First-principles data

TiCu₂Sb (#123) by DFT-HSE06 → min. optical phonon freq. at Γ (imag. as negative) 99.42 cm^-1
dibarium stannate (Ba₂SnO₄) (#11) by DFT-r2SCAN → V/N 20.2 A^3/atom [measured: Ba2SnO4 (I4/mmm): volume = 16.17 Å³/atom (diffraction)]
ordered BaSn₀.₅Ge₀.₅ (#38), +2.25% (001) biaxial strain by vdW-DF3-opt2 → DOS near E_F (about ±0.2 eV) 0.357 states/eV per atom, average Fermi velocity 3.213 10⁵ m/s
ZnGa₂SSe₃ (#1) by DFT-PBEsol → ΔH_f -0.65 eV atom⁻¹
SnHfGe₂O₇ (#5) by r²SCAN+D3(BJ)-ATM → mean electronic dielectric constant ε_∞ 4.147, isotropically averaged refractive index n(λ → ∞) 2.036
ZrPt₃S₈ (#164) by BEEF-vdW (remark: doubtful: it relaxed to a cell whose proportions differ from the given one's by over 8%) → computed band gap 1.05 eV
ordered Al₀.₈Ga₀.₂N (#71), -3.6% (001) biaxial strain by DFT-r2SCAN → elastic strain energy 50.81 meV atom⁻¹, avg. in-plane stress (+ = tension) -28.32 GPa
CsRbHgGeSe₄ (#82) by DFT (LDA) (remark: doubtful: the cell and its end members may not have kept one structure) → formation energy referenced to the I4̄ phases of Rb₂HgGeSe₄ and Cs₂HgGeSe₄ 11.43 meV atom⁻¹
Ca₂ZnO₃ (#164) by DFT-r2SCAN → computed band gap 3.76 eV
CrMo₂Pd₆Zn₃ (#65) by DFT-PBEsol (remark: not the ground state) → magnetization M 0.25 μB/atom
Tl₃In₂Cl₂Br₃ (#8), -1.2% (001) biaxial strain by r²SCAN+SOC → computed band gap 1.88 eV
LiTaOsSi (#216) by PET-OMat-S+D3(BJ) (machine-learned potential) → longitudinal wave velocity of the polycrystalline aggregate 5.380 km/s, transverse acoustic velocity v_T in polycrystalline form 2.970 km/s, θ_D^el 412.8 K
ScCuIn (#216) by WC → computed band gap 0.00 eV
HgZn4STe4 (R3m) by DFT-HSE06 → ΔH_f -0.55 eV atom⁻¹
Ba₂Mg₃Al (#166) by OFR2 → computed band gap 0.00 eV
YAg₂GaS₄ (#82) by DFT-PBEsol (remark: without LO-TO splitting) → highest optical phonon frequency at Γ 339 cm^-1
Sr₆AsN (#12) by PET-MAD-S 1.6 (machine-learned potential) → ΔH_f -0.61 eV atom⁻¹
Ru₄Zn₂SnGe (#123) by r²SCAN+D3(BJ)-ATM → DOS near E_F (about ±0.2 eV) 0.950 states/eV per atom
AlGa₂N₃ (#44) by DFT-HSE06 → computed smallest direct gap 3.773 eV [measured: AlGa2N3 (alloy, P63mc): band gap = 4.09 eV (film, photoluminescence peak)]
scheelite-type lutetium vanadate (#88), -0.5% (110) biaxial strain by DFT-HSE06 → computed band gap 4.15 eV [measured: unstrained LuVO4 (I41/amd): band gap = 3.8 eV (single crystal)]
K₂MgCdBi₂ (#115) by DFT-PBEsol → bulk elastic modulus 21 GPa
MoRh2Al3 (P4/mmm) by DFT-r2SCAN → DOS near E_F (about ±0.2 eV) 0.660 states/eV per atom
ordered Zr₀.₂₅Ti₀.₇₅S₂ (#166) by r²SCAN+rVV10 → V/N 20.3 A^3/atom
Zr₂CN (#51) by DFT (LDA) → DOS near E_F (about ±0.2 eV) 0.376 states/eV per atom